According to HSE06@PBE, a sheet of 1T-tin diselenide (thickness of 3 layers) has a theoretical Eg (direct) of 1.522 eV. When bulk SnSe2 (P-3m1) is measured, the smallest direct gap is 1.62 eV (optical measurement).
At the DFT-r2SCAN level, the (001) surface of cristobalite-type germanium dioxide in P4_12_12 (10.8 Å slab) shows an EA of 5.5 eV.
According to PET-MAD-S 1.6 (machine-learned potential), ordered In0.6Ga0.4P0.6Sb0.1As0.3 in Pm has a polycrystalline shear modulus in the Voigt-Reuss-Hill approximation of 32.26 GPa, a Young's modulus (Voigt–Reuss–Hill average) of 82.57 GPa, a highest Γ-point phonon frequency of the simulation cell of 353.6 cm^-1 and a ΔH_mix relative to In3Ga2P3As2 (Cm) and In3Ga2P3Sb2 (Cm) of -2.976 meV per atom.
According to DFT-PBE, ordered Sc0.5In0.5N in Pmmn has a volume of 12 A^3/atom.
At the HSEsol level, Nb2VSnO8 in Imm2 shows a net magnetization of 0.2 μB per atom.
At the PET-OMat-S (machine-learned potential) level, neutral antisite S on the Sn sublattice (site 3 of 5) in CdSn5S6 in Pm (24 atoms per supercell, pure elements as reference) (remark: doubtful: it includes the strain energy of another functional's geometry) shows a formation energy E_f of 1.8 eV.
According to DFT-r2SCAN, the (100) surface of Sr2TiSnO6 in I4/m (5.6 Å slab) has an ionisation energy of 5.6 eV.
According to DFT-PBEsol, the (010) surface of δ-zinc chloride (7.8 Å slab) has an average nearest-neighbor distance of 2.201 Å, a slab thickness between the outermost nuclei of 6.363 Å and a separation of the closest pair of atoms of 2.099 Å.
At the PBE+D3(BJ) level, a neutral Pt vacancy (site 3 of 3) in TaPt3SSe7 in P3m1 (36-atom host supercell) shows a near-Fermi-level density of states (DOS, window half-width ≈ 0.4 eV) of 0.473 states/eV per atom.
At the DFT-PBE level, the (110) surface of ordered Sc0.6Al0.4N in I4/mmm (8.7 Å slab) shows an ionisation energy of 3.6 eV.
According to DFT-PBE, a neutral N vacancy (next to 3 Si and 1 Zn) in ZnSiN2 (zinc silicon nitride) in R3m (-1.2% biaxial strain in the (0001) plane of the ordered structure, 28-atom supercell, referenced to the pure elements) (remark: doubtful: it includes the strain energy of another functional's geometry) has a formation energy E_f of 4.7 eV.
According to PET-OMat-S (machine-learned potential), V substituting for Ti in ZrTiSi2 in Pmn21 (1 in 8) has a substitution energy E_sub of 0.9 eV.
According to DFT-PBE, a neutral Sb vacancy in marcasite-type ruthenium diantimonide (24-atom supercell at -2.4% (001) epitaxial strain) has an average outward relaxation of the first-neighbor shell around the defect of 0.138 Å and a largest atomic shift in the host crystal of 0.213 Å.
At the DFT-PBEsol level, a neutral Ni vacancy in rutile nickel fluoride in P4_2/mnm (24-atom host supercell) (remark: doubtful: the moment doesn't fit the electron count, so bands are partly filled on this k-mesh) shows a net spin magnetization integrated over the cell of 2.298 μ_B and a maximum spin magnetic moment on a single atom of 1.632 μ_B.
According to MS2, the (11-20) surface of GaAl2P3 in P3m1 (3.9 Å slab) has an EA of 3.7 eV.
At the DFT-PBEsol level, ordered Sr0.5Ca1.5PbTiO6 in P-4 shows a volume of 13 A^3/atom.